[vdW-DF-C09] BN (P63/mmc), starting prototype: NiAs: volume = 5.4 Å3/atom [lab value: BN (F-43m): volume 5.91 Å³/atom (diffraction)]
[SevenNet-0 (machine-learned potential)] In2AlAs2Sb (P3m1), under 4 GPa pressure (remark: without LO-TO splitting): maximum zone-center phonon frequency (no LO-TO splitting) = 317 cm-1
[r2SCAN meta-GGA] L11 PtCu, (0001) in-plane biaxial strain of +1%: lattice constant a = 2.751 Å, c-axis lattice parameter = 12.64 Å, theoretical density = 15.55 g/cc, average nearest-neighbor distance = 2.638 Å, minimum distance from Cu to its nearest neighbors = 2.638 Å, longest Cu–neighbour distance in the first coordination sphere = 2.751 Å [lab value: unstrained PtCu (L1_1 (rhombohedral, ordered), R-3m): a = 2.7, c = 12.9 Å; unstrained PtCu (hongshiite, R-3m): density 15.75 g/cm³]
[DFT (PBEsol)] Ge3Si7 (Imm2), +0.8% biaxial strain in the (001) plane (remark: doubtful: the gap is so narrow that the bands may be inverted): hole effective mass mh* harmonically averaged over directions = 0.185 m₀
[CHGNet 0.3.0 (machine-learned potential)] W3Mo5N8 (P-3m1): volume = 10.3 Å3/atom
[Tersoff (force field)] ordered Ge0.25Si0.75 (C2), (001) in-plane biaxial strain of -3%: frequency of the lowest Γ-point optical mode (negative values denote imaginary frequencies) = 151.3 cm-1
[MACE-MPA-0 (machine-learned potential)] ordered CdSe0.2Te0.8 (I4/mmm): frequency of the lowest Γ-point optical mode (negative values denote imaginary frequencies) = -42.01 cm-1
[DFT (PBEsol)] beta-BeO: hole effective mass mh* harmonically averaged over directions = 1.208 m₀
[B3LYP+D3(BJ)] Zr3HfO8 (P4/mmm), at 4.5 GPa: calculated Eg (direct) = 5.558 eV
[PET-MAD-S 1.6 (machine-learned potential)] gallium aluminum phosphide GaAl2P3 (Imm2) (remark: without LO-TO splitting): maximum zone-center phonon frequency (no LO-TO splitting) = 438 cm-1
[DFT (PBEsol)] zinc gallium aluminum oxide Zn2Ga3AlO8 (R-3m), under biaxial strain of +1.5% in the (0001) plane, other dimensions fixed: average electron effective mass = 0.25 m₀
[PET-MAD-S 1.6 (machine-learned potential)] hafnium niobium phosphide HfNbP2 (P-3m1), P-3m1 ordering, 10% unlike pairs: volume = 17.1 Å3/atom
[DFT (PBEsol)] CoPtSi2 (Pm), at 12 GPa: longest Pt–neighbour distance in the first coordination sphere = 2.877 Å, change in cell volume = -5.012 %
[revPBE+D3] ordered Cd0.5Zn0.5O (P-4m2): calculated Eg = 0.21 eV
[DFT (PBE)] Zr4CSb4 (I4/mmm): density of states N(E) averaged over approximately EF ± 0.2 eV = 0.821 states/eV per atom
[DFT (PBEsol)] Ca2ZrTaO6 (P4/mmm) (remark: without LO-TO splitting): maximum zone-center phonon frequency (no LO-TO splitting) = 766 cm-1
[DFT (PBEsol)] Ni3Ir intermetallic (Pmm2): volume = 11.5 Å3/atom
[DFT (PBE)] Fe3CoPd4Ni4 intermetallic (Pmm2), (001) in-plane biaxial strain of +1.6%: density of states N(E) averaged over approximately EF ± 0.4 eV = 0.872 states/eV per atom, DOS spin polarization near EF = -63.28 %, maximum local spin moment = 3.090 Bohr magnetons
[DFT (PBE)] VSe2, sheet (remark: doubtful): net magnetization = 0.24 μB/atom
[DFT-LDA] Ta2O5 (Cmmm): volume = 13.5 Å3/atom [lab value: Ta2O5 (Pmmm): volume 12.73 Å³/atom (diffraction)]
[optB88-vdW] rock-salt ScN, uniaxial strain ∥ [001]: +1%: density of states N(E) averaged over approximately EF ± 0.2 eV = 0.018 states/eV per atom, strain energy Es = 1.173 meV per atom, uniaxial stress σ (positive in tension) = 3.245 GPa
[DFT (PBEsol)] Ba (Im-3m): lattice constant a = 4.891 Å, theoretical density = 3.899 g/cc, average nearest-neighbor distance = 4.235 Å [lab value: a = 5.01 Å (bcc, 298 K), density 3.59 g/cm³]
[HSE06 hybrid DFT] CdMg3O4 (P3m1): calculated Eg = 2.59 eV
[r2SCAN meta-GGA] ordered Mg0.25Zn0.75O (P3m1), (0001) in-plane biaxial strain of +2%: lattice constant a = 3.316 Å, c-axis lattice parameter = 10.12 Å, theoretical density = 4.899 g/cc, average nearest-neighbor distance = 1.987 Å, minimum distance from Zn to its nearest neighbors = 1.988 Å, longest Zn–neighbour distance in the first coordination sphere = 2.005 Å
[MACE-MPA-0 (machine-learned potential)] IrPtCu9Al intermetallic (Imm2), (001) in-plane biaxial strain of -3%: volume = 12.5 Å3/atom
[DFT (PBE)] scandium ruthenium nickel carbide Sc2Ru3Ni3C2 (P-4m2), (001) in-plane biaxial strain of +1%: density of states N(E) averaged over approximately EF ± 0.2 eV = 0.647 states/eV per atom, strain energy Es = 2.908 meV per atom, avg. in-plane stress (+ = tension) = 3.677 GPa
[LAK] tungsten selenide WSe2, ultrathin sheet (remark: without LO-TO splitting): maximum zone-center phonon frequency (no LO-TO splitting) = 306 cm-1
[PBE0] ordered Mg0.2Zn0.8S (R3m): calculated Eg = 4.15 eV
[HSEsol] ordered GaP0.5As0.5 (Cm): calculated Eg = 1.62 eV [lab value: GaP0.5As0.5 (alloy, F-43m): band gap 2.05 eV]
[PET-OMat-S (machine-learned potential)] zinc-blende InP (F-43m), +1% biaxial strain in the (001) plane: volume = 26.7 Å3/atom [lab value: unstrained InP (F-43m): volume 25.27 Å³/atom (diffraction)]
[r2SCAN meta-GGA] hafnium zirconium sulfide HfZr2S6 (P-3m1): average electron effective mass = 0.68 m₀
[optB86b-vdW] copper tin zinc oxide CuSn2ZnO4 (P4/nmm): density of states N(E) averaged over approximately EF ± 0.4 eV = 0.199 states/eV per atom, DOS spin polarization near EF = -8.20 %